Computed values

barium monogermanide (Cmcm, #63) (-1% axial strain in the [001] direction) was studied in PBEsol, where its volume equals 32 Å³/atom. Experimentally, unstrained BaGe (Cmcm) has a volume of 32.45 Å³/atom (diffraction). LuScTi2O7 (C2/c) was studied in SevenNet-l3i5 (machine-learned potential), where its volume equals 14 Å³/atom. Within PBE+U, VNaSe2O8 (C2/m, #12) is found to have a volume of 14 Å³/atom. ordered Ge0.125Si0.875 (P-4m2, #115) (under biaxial strain of -2% in the (001) plane) was studied in revPBE, where its volume equals 21 Å³/atom. Sn3Cd3Zn2O8 (P4mm, #99) (under an applied pressure of 4 GPa) was studied in vdW-DF-cx, where its volume equals 13 Å³/atom. Al2Ru (I4/mmm, #139) was studied in MACE-MPA-0 (machine-learned potential), where its volume equals 14 Å³/atom. Within PBE+D3(BJ), WZrS3Se (P3m1) (-1.2% biaxial strain in the (0001) plane) is found to have a volume of 20 Å³/atom. ordered SrZr0.5Hf0.5O3 (Fm-3m, #225) was studied in PBE, where its volume equals 14 Å³/atom. ReMoW2S8 (P-6m2, #187) (under an applied pressure of 1 GPa) was studied in rev-vdW-DF2, where its volume equals 18 Å³/atom. Within PBEsol, Ca3Zn4As4 (Immm) (at 2.5 GPa) is found to have a volume of 19 Å³/atom. ZrTi2C3 (P-3m1, #164) was studied in PBE, where its volume equals 11 Å³/atom. TiSiC2 (P-4m2, #115) was studied in PBE, where its volume equals 12 Å³/atom. Within PBEsol, Au3Pd (Pmmn) is found to have a volume of 16 Å³/atom. ordered InP0.4As0.6 (Imm2, #44) (under biaxial strain of +1.5% in the (010) plane) was studied in PBEsol, where its volume equals 27 Å³/atom. ordered Sc0.6In0.4N (I4/mmm, #139) (under biaxial strain of -2% in the (001) plane) was studied in revTPSS, where its volume equals 12 Å³/atom. Within PBEsol, rock-salt germanium(II) selenide (Fm-3m, #225) is found to have a volume of 21 Å³/atom. In the lab, GeSe (Pnma) shows a volume of 22.57 Å³/atom (diffraction). L10 PtNi (P4/mmm, #123) was studied in AM05, where its volume equals 13 Å³/atom. Within PET-MAD-S 1.6 (machine-learned potential), Ta2Nb3P5 (P-6m2) is found to have a volume of 16 Å³/atom. Within MACE-MPA-0 (machine-learned potential), Al2RuN3 (Pmmn, #59) is found to have a volume of 9 Å³/atom. tetragonal sodium tetrahydridoborate (P4_2/nmc, #137) (input structure in space group P-421c) was studied in PBE, where its volume equals 9 Å³/atom. Within MACE-MPA-0+D3(BJ) (machine-learned potential), β-trigermanium tetranitride (P6_3/m, #176) is found to have a volume of 12 Å³/atom. Within PBEsol, half-Heusler TiPdSn (F-43m) is found to have a volume of 19 Å³/atom. Within PW91, Sn8AuPd (C222, #21) is found to have a volume of 26 Å³/atom. Within LDA, indium sesquitelluride (Imm2, #44) is found to have a volume of 34 Å³/atom. In experiments on In2Te3 (F-43m), the volume is 35.18 Å³/atom (diffraction). Within PBE, ordered Ga0.5Al0.5As0.5Sb0.5 (Pmm2, #25) (under biaxial strain of -1% in the (001) plane) is found to have a volume of 26 Å³/atom. ordered Hf0.75Zr0.25O2 (Amm2, #38) (+2% axial strain in the [001] direction) was studied in BLYP, where its volume equals 12 Å³/atom. ordered Mg0.6Zn0.4O (R-3m, #166) (under biaxial strain of -4.5% in the (0001) plane) was studied in MACE-MPA-0+D3(BJ) (machine-learned potential), where its volume equals 9 Å³/atom. Ge3S2Te (I4/mmm) was studied in r²SCAN+rVV10, where its volume equals 22 Å³/atom. Within PET-OMat-S (machine-learned potential), Hf3TeSSe4 (Cm, #8) (remark: doubtful: it relaxed to a cell whose proportions differ from the given one's by over 8%) is found to have a volume of 30 Å³/atom. Within PBEsol, NiFe3N (Pm-3m, #221) is found to have a volume of 10 Å³/atom. Within GFN1-xTB (tight binding), MnP-type nickel monosilicide (Pnma, #62) (remark: doubtful: it relaxed to a cell whose proportions differ from the given one's by over 8%) is found to have a volume of 14 Å³/atom. Experiment gives it a volume of 12.09 Å³/atom (diffraction). yttrium monoaluminate (C2/m, #12) was studied in MACE-MPA-0+D3(BJ) (machine-learned potential), where its volume equals 12 Å³/atom. Experiment gives YAlO3 (P63/mmc) a volume of 12.34 Å³/atom (diffraction).